When CuLi$_2$O$_3$ (space group #151) is calculated with DFT (r2SCAN), the maximum on-site magnetic moment is 0.46 μ_B, the saturation magnetic polarisation J$_s$ is 0.24 T and the E(lowest non-FM order) − E(FM) is 16 meV per magnetic atom.
When BN$_2$U$_2$ (space group #139) is calculated with DFT (r2SCAN), the maximum on-site magnetic moment is 1.01 μ_B, the saturation magnetic polarisation J$_s$ is 0.00 T, the absolute spin polarisation at the Fermi level is 0.0 % and the E(lowest non-FM order) − E(FM) is -27.5 meV per magnetic atom.
When CoIrO$_6$Sr$_2$ (space group #2) is calculated with r2SCAN+U, the maximum on-site magnetic moment is 2.70 μ_B, the saturation magnetic polarisation J$_s$ is 0.37 T, the absolute spin polarisation at the Fermi level is 100 % and the E(lowest non-FM order) − E(FM) is 14 meV per magnetic atom.
When O$_{15}$Rb$_4$ (space group #1) is calculated with DFT (r2SCAN) (remark: the magnetic order is undecided), the maximum on-site magnetic moment is 0.26 μ_B, the saturation magnetic polarisation J$_s$ is 0.13 T, the absolute spin polarisation at the Fermi level is 100 % and the E(lowest non-FM order) − E(FM) is 1 meV per magnetic atom.
When C$_2$Gd (space group #139) is calculated with DFT (r2SCAN), the maximum on-site magnetic moment is 6.93 μ_B, the saturation magnetic polarisation J$_s$ is 0.00 T, the absolute spin polarisation at the Fermi level is 0.0 % and the E(lowest non-FM order) − E(FM) is -20 meV per magnetic atom.
We ran DFT (PBE) on Eu$_2$P$_3$Zn$_2$ (space group #12) and found that its maximum on-site magnetic moment is 6.72 μ_B, its saturation magnetic polarisation J$_s$ is 1.11 T, its absolute spin polarisation at the Fermi level is 61 % and its E(lowest non-FM order) − E(FM) is 6 meV per magnetic atom.
We ran r2SCAN+U+rVV10 on V2MoCl6 (space group C2/c) and found that its maximum on-site magnetic moment is 2.81 μ_B, its saturation magnetic polarisation J$_s$ is 0.00 T and its E(lowest non-FM order) − E(FM) is -60 meV per magnetic atom.
We ran DFT (r2SCAN) on K2CoMnS4 (space group Fddd) and found that its maximum on-site magnetic moment is 3.17 μ_B, its saturation magnetic polarisation J$_s$ is 0.00 T and its E(lowest non-FM order) − E(FM) is -326 meV per magnetic atom.
We ran DFT (r2SCAN) on Mg$_2$Mn$_3$NiO$_8$ (space group #2) and found that its maximum on-site magnetic moment is 3.23 μ_B, its saturation magnetic polarisation J$_s$ is 0.08 T and its E(lowest non-FM order) − E(FM) is -54 meV per magnetic atom.
When Cl$_4$W (space group #5) is calculated with r2SCAN+U+rVV10, the maximum on-site magnetic moment is 1.17 μ_B, the saturation magnetic polarisation J$_s$ is 0.00 T and the E(lowest non-FM order) − E(FM) is -4 meV per magnetic atom.
When As$_2$Na$_2$OV$_2$ (space group #139) is calculated with DFT (r2SCAN), the maximum on-site magnetic moment is 1.33 μ_B, the saturation magnetic polarisation J$_s$ is 0.00 T and the absolute spin polarisation at the Fermi level is 0.0 %.
Experiment gives Fe2O4V (spinel, Fd-3m) a saturation moment per atom of 0.109 μB (4.2 K). When Fe$_2$O$_4$V (space group #74) is calculated with DFT (r2SCAN), the maximum on-site magnetic moment is 3.62 μ_B, the saturation magnetic polarisation J$_s$ is 0.32 T, the absolute spin polarisation at the Fermi level is 10 % and the E(lowest non-FM order) − E(FM) is -217 meV per magnetic atom.
We ran r2SCAN+U on beta-AsCrO$_4$ (remark: the magnetic order is undecided) and found that its maximum on-site magnetic moment is 2.41 μ_B, its saturation magnetic polarisation J$_s$ is 0.52 T and its E(lowest non-FM order) − E(FM) is 0.0 meV per magnetic atom.
We ran DFT (PBE) on PdSbTi (space group #216) and found that its maximum on-site magnetic moment is 0.67 μ_B, its saturation magnetic polarisation J$_s$ is 0.16 T, its absolute spin polarisation at the Fermi level is 80 % and its E(lowest non-FM order) − E(FM) is 15 meV per magnetic atom.
When BaCr$_2$MnO$_8$ (space group #12) is calculated with DFT (r2SCAN), the maximum on-site magnetic moment is 3.76 μ_B, the saturation magnetic polarisation J$_s$ is 0.00 T and the E(lowest non-FM order) − E(FM) is -15.9 meV per magnetic atom.
When FeMnNa$_4$O$_6$ (space group #5) is calculated with r2SCAN+U, the maximum on-site magnetic moment is 3.41 μ_B, the saturation magnetic polarisation J$_s$ is 0.00 T and the E(lowest non-FM order) − E(FM) is -21 meV per magnetic atom.
We ran r2SCAN+rVV10 on Eu$_2$I$_6$Pb (space group #166) (remark: the magnetic order is undecided) and found that its maximum on-site magnetic moment is 6.93 μ_B, its saturation magnetic polarisation J$_s$ is 0.42 T and its E(lowest non-FM order) − E(FM) is 0.0 meV per magnetic atom.
We ran r2SCAN+U on F$_6$FeMn (space group #12) and found that its maximum on-site magnetic moment is 4.08 μ_B, its saturation magnetic polarisation J$_s$ is 0.33 T and its E(lowest non-FM order) − E(FM) is -37.9 meV per magnetic atom.
We ran r2SCAN+rVV10 on BaF$_8$Mn$_2$ (space group #2) (remark: the magnetic order is undecided) and found that its maximum on-site magnetic moment is 3.17 μ_B, its saturation magnetic polarisation J$_s$ is 0.59 T and its E(lowest non-FM order) − E(FM) is 0.0 meV per magnetic atom.
We ran DFT (r2SCAN) on Ba3CuIrO6 (space group C2/c) and found that its maximum on-site magnetic moment is 0.59 μ_B, its saturation magnetic polarisation J$_s$ is 0.00 T and its E(lowest non-FM order) − E(FM) is -2 meV per magnetic atom.
Experiment gives Mn5Ge3 (P63/mcm) an ordered moment of 3.32 μB (for Mn, roughly, the larger of two Mn sites, at 5 K, by neutron diffraction, on a powder) and a saturation magnetisation of 1.343 T (bulk material). We ran DFT (r2SCAN) on Mn5Ge3 (space group P63/mcm) and found that its maximum on-site magnetic moment is 3.45 μ_B, its saturation magnetic polarisation J$_s$ is 1.60 T, its absolute spin polarisation at the Fermi level is 8 % and its E(lowest non-FM order) − E(FM) is 13.9 meV per magnetic atom.
We ran DFT (r2SCAN) on Co$_{15}$Cu$_2$Y$_2$ (space group #166) and found that its maximum on-site magnetic moment is 1.91 μ_B, its saturation magnetic polarisation J$_s$ is 1.22 T and its absolute spin polarisation at the Fermi level is 55 %.
We ran r2SCAN+rVV10 on Sr3CrSbO3 (space group P63/m) and found that its maximum on-site magnetic moment is 2.20 μ_B, its saturation magnetic polarisation J$_s$ is 0.00 T and its E(lowest non-FM order) − E(FM) is -358 meV per magnetic atom.
We ran r2SCAN+U on F$_{12}$Na$_2$Ni$_2$Rb$_3$ (space group #8) (remark: the magnetic order is undecided) and found that its maximum on-site magnetic moment is 0.91 μ_B, its saturation magnetic polarisation J$_s$ is 0.04 T and its E(lowest non-FM order) − E(FM) is 0.0 meV per magnetic atom.